crystal; space group; system; experiment; functional; cell volume per atom [Å³/atom]
Ti₈LiPtCu₂; #12; -; -; MACE-MPA-0 (machine-learned potential); 15
beta-GaSe; #194; +2% biaxial strain in the (10-10) plane; unstrained GaSe (P63/mmc): volume 24.24 Å³/atom (diffraction); rVV10; 27
SrCa₂As₂P; #38; -; -; HSE06; 27
PdInSn; F-43m; -; -; rev-vdW-DF2; 22
WMoRu₅Cu; #38; -; -; r²SCAN; 14
MgGeN2; P3m1; -1% uniaxial strain along [0001]; -; PBEsol; 12
In₂GaNAs₂; #119; -; -; r²SCAN; 22
MoSSe; Cm; -; -; HSE06+D3(BJ); 18